Computed values

At the rev-vdW-DF2 level, TiMoTe$_{4}$ in P$\bar{6}$m2 (applied [1$\bar{1}$00]–[11$\bar{2}$0] shear of +0.75%) shows a computed band gap of 0.00 eV. According to LAK, SnGeSi in Imm2 (remark: doubtful: the gap is so narrow that the bands may be crossed or inverted) has a computed band gap of 0.13 eV. According to DFT-LDA, WTi$_{3}$Se$_{5}$TeS$_{2}$ in P3m1 (applied [1$\bar{1}$00]–[0001] shear of +1.5%) has a computed band gap of 0.00 eV. At the DFT-LDA level, TaNbC2 in R-3m (+0.75% biaxial strain in the (0001) plane) shows a computed band gap of 0.00 eV. According to DFT (PBEsol), L12 NiPd$_{3}$ (in the unit cell of Al$_{3}$Ni) has a computed band gap of 0.00 eV. According to revPBE+D3(BJ), antimony(III) telluride in R$\bar{3}$m (-4.5% (0001) biaxial strain) has a computed band gap of 0.00 eV. Measurements on unstrained Sb2Te3 (R-3m) find a band gap of 0.3 eV (300 K). According to DFT (PBEsol), ordered Zr$_{0.125}$Ti$_{0.875}$Si in Pmmm has a computed band gap of 0.00 eV. At the DFT (PBEsol) level, MnFe2Ni9 in P-3m1 (+1.5% uniaxial strain along [1-100]) shows a computed band gap of 0.00 eV. At the DFT (PBEsol) level, ordered Ge$_{1.5}$Si$_{1.5}$N$_{4}$ in Pm (-1% (001) biaxial strain) shows a computed band gap of 3.28 eV. According to HSE06 hybrid DFT, CsMnSb in P4/nmm has a computed band gap of 1.47 eV. At the DFT-LDA level, CsSnF3 in Pm-3m shows a computed band gap of 1.02 eV. According to DFT (PBEsol), NbSiC$_{2}$ in R3m (+0.75% strain applied along the [1$\bar{1}$00] axis) has a computed band gap of 0.00 eV. At the DFT-LDA level, SnC4 in R3m shows a computed band gap of 0.00 eV. According to DFT (PBEsol), ordered In$_{0.75}$Ga$_{0.25}$N in Pm has a computed band gap of 0.00 eV. According to DFT (PBEsol), SnSi$_{5}$ in P2/m has a computed band gap of 0.00 eV. At the DFT (PBEsol) level, NaAgCr$_{2}$F$_{8}$ in Immm shows a computed band gap of 1.15 eV. At the r2SCAN meta-GGA level, WSiC2 in P63mc (-2% biaxial strain in the (0001) plane) shows a computed band gap of 0.00 eV. At the revPBE level, BST50 in Fm$\bar{3}$m (-3% (111) biaxial strain) shows a computed band gap of 1.78 eV. Measurements on Ba0.5Sr0.5TiO3 (alloy, Pm-3m) find an optical gap of 3.2 eV (film, spin-coated at 8000 rpm on Si, annealed at 850 C, Tauc plot from reflectance). At the optB88-vdW level, Ta2O5 in Pmm2 (+1.5% shear strain between [001] and [100]) shows a computed band gap of 1.88 eV. In experiments on unstrained Ta2O5 (Amm2), the band gap is 4.0 eV (powder, diffuse reflectance). At the PW91 level, WRu$_{2}$Co$_{3}$ in P3m1 shows a computed band gap of 0.00 eV. At the DFT (PBE) level, NiAgIn$_{3}$ in P3m1 (-0.5% (10$\bar{1}$0) biaxial strain) shows a computed band gap of 0.00 eV. According to r2SCAN meta-GGA, Cu3PTe4 in I-42m (+1% biaxial strain in the (100) plane) has a computed band gap of 0.00 eV. At the HSE06@PBE level, MgS in P63mc (-1.5% biaxial strain in the (0001) plane) shows a computed band gap of 4.55 eV. According to DFT (PBE), Ti$_{2}$PtPdSi$_{2}$ in Pmn2$_{1}$ (+1.2% strain applied along the [001] axis) has a computed band gap of 0.00 eV.